We ran HSE06 on monoclinic YSc2In2N5 (C2/m) (remark: doubtful: it includes the strain energy of another functional's geometry) and found that its energy difference ΔE with respect to the Imm2 ordered configuration is -6.240 meV per atom.
When tetragonal ordered Hg0.6Zn0.4S (I-4m2) is calculated with HSE06, the volume is 23.4 Å^3/atom.
We ran r2SCAN on Ag2HgSnSe4 (Pmn21) (+2% uniaxial strain along [001]) and found that its volume is 28.4 Å^3/atom. Experiment gives unstrained Ag2HgSnSe4 (Pmn21) a volume of 27.13 Å³/atom (diffraction).
When tetragonal K2LiAg3V2O8 (P-4) ((001) plane strained biaxially by -2%) is calculated with PBEsol, the calculated smallest direct gap is 1.744 eV.
We ran r2SCAN on cubic K2TaCl6 (Fm-3m) ((110) plane strained biaxially by -0.5%) and found that its volume is 26.5 Å^3/atom. Measurements on unstrained K2TaCl6 (Fm-3m) find a volume of 27.72 Å³/atom (293 K, diffraction).
When monoclinic SnC2O4 (C2/c) ((001) plane strained biaxially by -1%) is calculated with r²SCAN+rVV10 (remark: doubtful), the electron effective mass is 4.28 m_0.
We ran TM on monoclinic HfSnTe4 (C2/m) (remark: doubtful) and found that its electronic DOS in a window of about ±0.2 eV centered on the Fermi energy is 0.356 states/eV per atom.
We ran r2SCAN on cubic FePd7 (Fm-3m) ((110) plane strained biaxially by +0.75%) and found that its net magnetic moment μ is 0.75 μB per atom.